DFT results

[TPSS] cubic MnCo2Al (Fm-3m, No. 225) (remark: doubtful: the average over energy may be far from the value at the Fermi level itself, and can even change the other way): DOS within ~0.2 eV of EF = 0.506 states/eV per atom
[DFT-r2SCAN] orthorhombic BaAsF (Cmcm, No. 63), +1% (001) biaxial strain: strain energy per atom = 1.479 meV/atom, mean biaxial stress (tension positive) = 0.991 GPa
[PET-MAD-S 1.6 (machine-learned potential)] tetragonal CsLiHgSe2 (I-4m2, No. 119): lowest Γ-point phonon frequency excluding acoustic modes (imaginary reported as negative) = 41.73 cm-1
[DFT-r2SCAN] tetragonal Al4P2AsSb (I-42m, No. 121): mean atomic volume = 23 Å3/atom
[SCAN] Cd3SbBr3 (Pm) (remark: doubtful: it includes the strain energy of another functional's geometry): formation energy from the elements = -0.7 eV atom⁻¹
[DFT-PBEsol] Mg3HgS4 (P-43m) (remark: without LO-TO splitting): ω_max(Γ) = 343 cm-1
[DFT-PBEsol] cubic ReMo2Mn (F-43m, No. 216) (remark: not the ground state): mean atomic volume = 14 Å3/atom
[DFT (LDA)] monoclinic Al2S2Se (C2/m, No. 12): mean atomic volume = 20 Å3/atom
[DFT-HSE06] orthorhombic InAlAsSb (Pmm2, No. 25): calculated direct gap Eg,dir = 0.758 eV
[DFT-PBEsol] AgIn2SbS2 (I-4m2): C44 = 19.43 GPa, VRH Poisson's ratio = 0.366, longitudinal wave velocity of the polycrystalline aggregate = 3.771 km/s, transverse wave speed cT in a polycrystalline solid = 1.734 km/s, θD from the mean sound velocity = 193.6 K
[DFT-HSE06] CdCN2 (R-3m), +0.8% biaxial strain in the (11-20) plane: calculated direct gap Eg,dir = 3.637 eV, strain energy per atom = 0.920 meV/atom, mean biaxial stress (tension positive) = 1.511 GPa
[r²SCAN+rVV10] Ti3MoCu2 (P4/mmm): mean atomic volume = 15 Å3/atom
[DFT-PBEsol] tetragonal Na2InGaTe4 (I-4, No. 82), pressure: 8 GPa: mean atomic volume = 26 Å3/atom
[DFT-PBEsol] trigonal Mg2HgZn3Se6 (P3m1, No. 156): C13 = 37.10 GPa, C33 = 99.38 GPa, C44 = 16.08 GPa, VRH Poisson's ratio = 0.342, longitudinal wave velocity of the polycrystalline aggregate = 3.966 km/s, transverse wave speed cT in a polycrystalline solid = 1.943 km/s
[DFT-r2SCAN] Ti3C2Al MAX phase: DOS within ~0.4 eV of EF = 0.293 states/eV per atom
[DFT-HSE06] Ti2Cu3Ag (P-6m2): longitudinal wave velocity of the polycrystalline aggregate = 5.055 km/s, transverse wave speed cT in a polycrystalline solid = 2.559 km/s, θD from the mean sound velocity = 352.4 K
[DFT-HSE06] tetragonal TaIr2Ni (P4/mmm, No. 123) (remark: without LO-TO splitting): ω_max(Γ) = 233 cm-1
[DFT-PBEsol] tetragonal Ir3Si (P4/mmm, No. 123): bulk modulus B0 = 331 GPa
[DFT (LDA)] tetragonal MgZn4Se5 (I-4, No. 82): calculated direct gap Eg,dir = 1.313 eV
[DFT-PBEsol] orthorhombic Cu3Al5 (Pmm2, No. 25): electrical resistivity at 300 K = 6 μΩ cm
[DFT-r2SCAN] cubic BeCd3S4 (P-43m, No. 215) (remark: without LO-TO splitting): ω_max(Γ) = 454 cm-1
[DFT-r2SCAN] monoclinic La4Se3SCl4 (Pm, No. 6), +1.2% (001) biaxial strain: distance from Cl to its farthest first-shell neighbor = 3.786 Å, out-of-plane strain ε⊥ for the (001) orientation = -0.921 %
[DFT-r2SCAN] Mg3NSb (Pm-3m), at 4 GPa: calculated E_gap = 1.3 eV [experimental value: Mg3NSb (Pm-3m): smallest direct gap 1.3 eV (film, 295 K, optical absorption onset)]
[DFT-r2SCAN] tetragonal Zr3MoRu2 (P4/mmm, No. 123): calculated E_gap = 0.0 eV
[DFT-r2SCAN] Sc2O2ClBr (P4mm) (remark: doubtful): orientationally averaged effective hole mass (harmonic average) = 0.981 m₀
[rVV10] GaSCl (P21/m): calculated direct gap Eg,dir = 2.662 eV
[r²SCAN+D3(BJ)-ATM] Rb2OsO2F4 (C2/m), +1.5% shear strain between [010] and [100]: static relative permittivity = 7
[SevenNet-0 (machine-learned potential)] tetragonal Ag2ScBO4 (I-4, No. 82): GH = 16.53 GPa, Hill Young's modulus EH = 47.50 GPa, C11 = 157.4 GPa, C12 = 109.0 GPa, C13 = 112.6 GPa, C33 = 147.5 GPa
[DFT-r2SCAN] trigonal CaScCu2Ge2 (P-3m1, No. 164): mean atomic volume = 18 Å3/atom
[r²SCAN0] cubic zinc oxide (F-43m, No. 216), -0.8% (110) biaxial strain: calculated E_gap = 3.4 eV [experimental value: unstrained ZnO (zinc blende, F-43m): band gap 3.27 eV]
[DD-r²SCANH] monoclinic Li3H3As2 (Pm, No. 6): calculated E_gap = 3.3 eV
[optB88-vdW+U] CrSnO2 (P63/mmc), +1.5% biaxial strain in the (11-20) plane: DOS within ~0.2 eV of EF = 0.102 states/eV per atom, spin polarization P close to the Fermi level = 0.98 %, maximum site-projected spin moment = 3.030 μB